cubic LaAlO3 in Pm-3m, +3% biaxial strain in the (111) plane by DFT-PBE => volume 11.7 Å³/atom [measured: unstrained LaAlO3 (Pm-3m): volume 11.11 Å³/atom (diffraction)]
TaNb2VO10 in Pm by DFT-r2SCAN => electron effective mass 1.96 m_e
tetragonal Tl4PbTe3 in I4/mcm, tetragonal, ε_biax = +2.25% in the (001) plane by PET-MAD-S 1.6 (machine-learned potential) => volume 34.3 Å³/atom [measured: unstrained Tl4PbTe3 (I4/mcm): volume 31.96 Å³/atom (diffraction)]
rhombohedral IrCo3GeSi3 in R3, rhombohedral, at 7.5 GPa by PET-OMat-S (machine-learned potential) => lowest optical phonon at the zone centre (negative if imaginary) 125.8 cm⁻¹
trigonal Ge2In2O5 in P-3m1, trigonal by DFT (LDA) (remark: doubtful: it includes the strain energy of another functional's geometry) => formation energy -1.38 eV/atom
monoclinic ordered PdNiGe0.5Si1.5 in Pm, monoclinic by DFT-PBE => volume 14.0 Å³/atom
M'-type YTaO4 by AM05 (remark: doubtful: it includes the strain energy of another functional's geometry) => energy relative to the P-4m2 structure -212.2 meV/atom
AlB2-type NbB2 in P6/mmm, hexagonal, uniaxially strained by +2% along [0001] by rev-vdW-DF2 => density of states within about 0.2 eV of the Fermi level 0.349 states/eV per atom, mean Fermi velocity 8.272 10⁵ m/s
TaMoSe4, sheet, -1.5% uniaxial strain in its plane, at right angles to a shortest lattice vector by rev-vdW-DF2 => work function 5.63 eV
rhombohedral Nb3Mo3Al2 in R32, rhombohedral, ε_biax = -1% in the (0001) plane by revPBE => volume 16.4 Å³/atom
hexagonal NbMoPt6 in P-6m2, hexagonal, uniaxially strained by -1% along [0001] by rev-vdW-DF2 => density of states within about 0.2 eV of the Fermi level 0.641 states/eV per atom, energy relative to the unstrained cell 1.620 meV/atom, uniaxial stress, positive in tension -3.515 GPa
rock-salt InN in Fm-3m by DFT-PBEsol => bulk modulus 179 GPa [measured: bulk modulus 170 GPa (rocksalt)]
TiN in Fm-3m, at 9 GPa by DFT-PBEsol => density of states at the Fermi level 0.393 states/eV per atom, mean Fermi velocity 7.555 10⁵ m/s, shear modulus (Hill average) 220.4 GPa, Young's modulus (Hill average) 543.7 GPa, elastic constant C11 738.8 GPa, elastic constant C12 140.1 GPa [measured: TiN (Fm-3m) at ambient pressure: shear modulus 173 GPa (Brillouin scattering), Young's modulus 350 GPa; TiN (cubic, Fm-3m) at ambient pressure: C11 631 GPa, C12 165 GPa]
TiTaW2Mo4 in R-3m by SevenNet-0 (machine-learned potential) => elastic constant C44 46.69 GPa
GdCo3B2 in P6/mmm, +3% uniaxial strain along [0001], other dimensions held by DFT-PBEsol => density of states within about 0.2 eV of the Fermi level 0.620 states/eV per atom, spin polarisation near the Fermi level 2.69 %, largest spin moment on one atom 6.795 μB, uniaxial stress, positive in tension 8.989 GPa
LuGaO3 in Cm by DFT-PBEsol (remark: without LO-TO splitting) => highest zone-center phonon 785 cm-1
monoclinic ZrMoO5 in Pm, monoclinic, ε_biax = +1% in the (010) plane by revPBE => hole mass (harmonic mean over directions) 1.943 m_e, energy relative to the unstrained cell 2.257 meV/atom, mean in-plane stress, positive in tension 2.433 GPa
tetragonal ordered CdS0.5Te0.5 in P-4m2, tetragonal, ε_biax = +1% in the (110) plane by DFT-PBE => strain normal to the (110) plane -1.340 %
tetragonal KScTi2O6 in I-42m, tetragonal by PBE+U => computed smallest direct gap 2.540 eV
rhombohedral LaIr3 in R-3m, rhombohedral, uniaxial strain ∥ [1-100]: +3%, transverse dimensions constant by vdW-DF-cx (remark: doubtful: the cells may differ in a second way, such as a distortion that only some of them made, so their differences needn't come from the stated change) => density of states within about 0.4 eV of the Fermi level 0.904 states/eV per atom
trigonal CSi3 in P3, trigonal by DFT-PBE => density 2.671 g/cm³, mean distance to the nearest neighbour 1.946 Å, lattice constant a 6.003 Å, lattice constant c 5.754 Å, mean distance from the C site to its 4 nearest neighbours 1.898 Å
beta-SbO2 by PBEsol+D3 => computed band gap 2.11 eV [measured: SbO2 (phase not stated): optical gap 2.95 eV (UV spectroscopy)]
sulvanite Cu3NbSe4 by DFT-PBEsol => volume 22.3 Å³/atom
monoclinic Li5AgCl6 in C2/m, monoclinic by vdW-DF-C09 => hole mass (harmonic mean over directions) 1.711 m_e